DFT results

We ran r2SCAN+U on monoclinic wolframite-type copper tungstate and found that its largest atomic moment is 0.74 μB, its magnetisation is 0.00 T and its lead of parallel spins over the best other order is -9 meV per magnetic atom. Experimentally, CuWO4 (P-1) has an ordered moment of 0.67 μB (for Cu).
When hexagonal HgNbO₂ [#187] is calculated with r²SCAN (remark: the magnetic order is undecided), the largest atomic moment is 0.09 μB, the magnetisation is 0.05 T, the size of the spin polarisation at Fermi level is 54 % and the lead of parallel spins over the best other order is 2 meV per magnetic atom.
When triclinic Na₄Cu₂MnTiO₈ [#2] is calculated with r2SCAN+U (remark: the magnetic order is undecided), the largest atomic moment is 2.68 μB, the magnetisation is 0.07 T and the lead of parallel spins over the best other order is -31.7 meV per magnetic atom.
We ran r2SCAN+U on monoclinic Sr₂HoMoO₆ [#14] (remark: 4f moments left out) and found that its largest atomic moment is 0.54 μB, its magnetisation is 0.08 T and its lead of parallel spins over the best other order is 1 meV per magnetic atom.